weissbergite (thallium antimony sulfide) (space group P-1), structure relaxed with r2SCAN+rVV10
functional: HSE06 with spin-orbit coupling
computed least direct gap: 1.82 eV
experiment: smallest direct gap 1.69 eV (300 K, reflectivity)

NaCl-type strontium sulfide
functional: revPBE+D3
formation energy: -2.30 eV/atom
experiment: formation enthalpy -472.4 kJ/mol (298 K)

TlCl (space group Pm-3m)
functional: r2SCAN+rVV10
highest phonon at Γ with LO-TO splitting: 170 cm⁻¹
LO phonon at Γ: 170 cm⁻¹
experiment: zone-centre LO phonon 158 cm⁻¹ (infrared reflectivity oscillator fit)

rock-salt lead selenide
functional: PET-MAD (a learned potential that was trained on r2SCAN), at its own relaxed structure and not DFT's
volume: 29.6 Å³/atom
experiment: volume 28.71 Å³/atom (diffraction)

Li2ZrF6 (space group P-31m)
functional: vdW-DF2
volume: 11.6 Å³/atom
experiment: volume 11.12 Å³/atom (diffraction)

chalcopyrite copper iron sulfide
functional: DFT (r2SCAN)
cohesive energy: 4.16 eV per atom

α-germanium telluride
functional: PBE0
volume: 27.9 Å³/atom
experiment: GeTe (Fm-3m): volume 26.81 Å³/atom (diffraction)

2H-WSe2 (space group P63/mmc)
functional: DFT (PBE)
volume: 24.3 Å³/atom
experiment: volume 20.15 Å³/atom (diffraction)